Simulation summary

Formula  Symmetry  System  Functional  Remark  Result  experiment
YCoNb2O8 (yttrium cobalt niobium oxide)  #13  -  r²SCAN  -  maximum site-projected spin moment 3.050 Bohr magnetons  -
Eu2Ni12P7  P-6  -  PBE+U  -  maximum site-projected spin moment 6.640 Bohr magnetons  -
ordered MnSe0.25Te0.75  #99  (001) biaxial strain, ε = +1%  LDA  -  maximum site-projected spin moment 3.423 Bohr magnetons  -
Ba3TaTi2O9 (barium tantalum titanium oxide)  #123  +1% uniaxial deformation along [110]  PBE  doubtful  maximum site-projected spin moment 0.241 Bohr magnetons  -
SrPbNd4O8  Amm2  +3% biaxial strain in the (010) plane  HSE06  -  maximum site-projected spin moment 2.897 Bohr magnetons  -
Cs3FeF6  Fm-3m  -  r²SCAN  -  maximum site-projected spin moment 4.290 Bohr magnetons  -
Co3LaB4O12  #5  -  PBE+U  -  maximum site-projected spin moment 3.150 Bohr magnetons  -
KBaVO3 (potassium barium vanadium oxide)  #64  -  PBE+U  -  maximum site-projected spin moment 1.800 Bohr magnetons  -
Li2CdMn3O8 (lithium cadmium manganese oxide)  #166  -  PBE+U  -  maximum site-projected spin moment 3.101 Bohr magnetons  -
chromium(III) oxychloride  -  freestanding sheet, under an in-plane biaxial strain of +1.6%  HSE06  -  maximum site-projected spin moment 2.940 Bohr magnetons  -
BaMnO3  P63cm  +0.5% uniaxial strain along [0001]  PBEsol  -  maximum site-projected spin moment 2.707 Bohr magnetons; E(ε) − E(0) 0.151 meV/atom; uniaxial stress (tension positive) 1.063 GPa  BaMnO3 (P63cm): ordered moment 1.31 μB (for Mn, at 1.7 K, by neutron diffraction, on a powder)
LiMnF3 (lithium manganese fluoride)  #167  -  PBE  not the ground state  maximum site-projected spin moment 4.588 Bohr magnetons; relative energy vs. the Pccn polymorph 10.26 meV/atom  -